First-principles data

crystal & symmetry & case & theory & remark & highest Γ-point phonon frequency [cm^-1] & measured \\
\hline
SrHfO3 (strontium hafnate) & P4/mbm, tetragonal & -4.5% biaxial strain in the (110) plane, other dimensions held & PBEsol & without LO-TO splitting & 872 & - \\
SnGeC6 & P-42m & - & r2SCAN & without LO-TO splitting & 997 & - \\
ordered Sn0.5Si0.5O2 & F-43m, cubic & on the lattice of TiSiO4 & PBEsol & without LO-TO splitting & 1220 & - \\
HfSiO4 (hafnium silicate) & P-6m2, hexagonal & +2% biaxial strain in the (10-10) plane & r2SCAN & without LO-TO splitting & 1158 & unstrained HfSiO4 (I41/amd): highest zone-centre phonon 1018 cm⁻¹ (Raman spectroscopy) \\
ordered Hf0.5Zr0.5N & P4/nmm, tetragonal & - & MACE-MPA-0 (machine-learned potential) & without LO-TO splitting & 453 & - \\
HfNiSi & F-43m & +1.5% uniaxial strain along [001] & PET-OMat-S (machine-learned potential) & without LO-TO splitting & 308 & - \\
Cd4HgSe5 & Imm2 & - & PBEsol & without LO-TO splitting & 191 & - \\
ordered Cs0.5Rb0.5F & P4/mmm, tetragonal & - & SevenNet-l3i5+D3(BJ) (machine-learned potential) & without LO-TO splitting & 158 & - \\
AlSb (aluminum antimonide) & Cmcm, orthorhombic & +1.5% uniaxial strain along [010] & PBE & without LO-TO splitting & 238 & unstrained AlSb (F-43m): highest zone-centre phonon 319 cm⁻¹ (infrared reststrahlen reflectivity) \\
Cd2SbNbAs4 & Pmm2, orthorhombic & - & r2SCAN & without LO-TO splitting & 293 & - \\
TiO2 & P42/nmc & - & PBEsol & without LO-TO splitting & 674 & TiO2 (rutile, P42/mnm): highest zone-centre phonon 826 cm⁻¹ (B2g, highest Raman-active mode) \\
ZrSi5C6 & P3m1 & - & PBEsol & without LO-TO splitting & 914 & - \\
WAl3 & I4/mmm, tetragonal & - & SevenNet-0 (machine-learned potential) & without LO-TO splitting & 249 & - \\
TiSSe & - & two-dimensional structure, +1% biaxial strain in its plane & GFN1-xTB (tight binding) & without LO-TO splitting & 301 & - \\
ordered Ge0.5Sn0.5O2 & Cmmm, orthorhombic & - & SevenNet-0+D3(BJ) (machine-learned potential) & without LO-TO splitting & 776 & - \\
HfNBr (hafnium nitride bromide) & - & two-dimensional structure, +2% biaxial strain in its plane & PBEsol & without LO-TO splitting & 632 & - \\